| Compound | Space group | Case | Theory | Remark | Result | experiment |
|---|---|---|---|---|---|---|
| ScRhCu2 | No. 123 | - | DFT (PBEsol) | - | electrical resistivity at 300 K 10.7 μΩ-cm | - |
| SiTe | No. 36 | - | hybrid DFT (HSE06) | - | calculated direct gap E_g,dir 1.118 eV | - |
| RbK3Na4S4 | I4mm | - | DSH | - | calculated band gap 4.77 eV | - |
| AgSnP | No. 160 | - | DFT (r2SCAN) | - | lowest zone-center optical phonon frequency (negative if imaginary) 57.48 cm^-1 | - |
| A15 Mo3Pt | No. 223 | - | DFT (PBEsol) | - | mean atomic volume 15.2 Å^3/atom | volume = 15.50 Å³/atom (diffraction) |
| HfZrGe2 | No. 166 | using the HfTiGe2 cell parameters | DFT (r2SCAN) | - | D(E) averaged from about 0.2 eV below to about 0.2 eV above E_F 0.201 states/eV per atom; average electron speed at the Fermi level 5.299 10⁵ m/s; free-carrier plasma energy averaged over all directions 2.900 eV; ħω_p,ab 2.796 eV; Drude plasma frequency for light polarized along c 3.099 eV; orientation-averaged ρλ product 34.44 10⁻¹⁶ Ω m² | - |
| RuIn3 | No. 136 | (110)-plane biaxial strain: +1% | PET-OMAD-S+D3(BJ) (machine-learned potential) | without LO-TO splitting | highest optical phonon frequency at Γ 263 cm^-1 | - |
| BaTe | No. 221 | under 1.5 GPa pressure | r2SCANh | - | calculated direct gap E_g,dir 1.898 eV | - |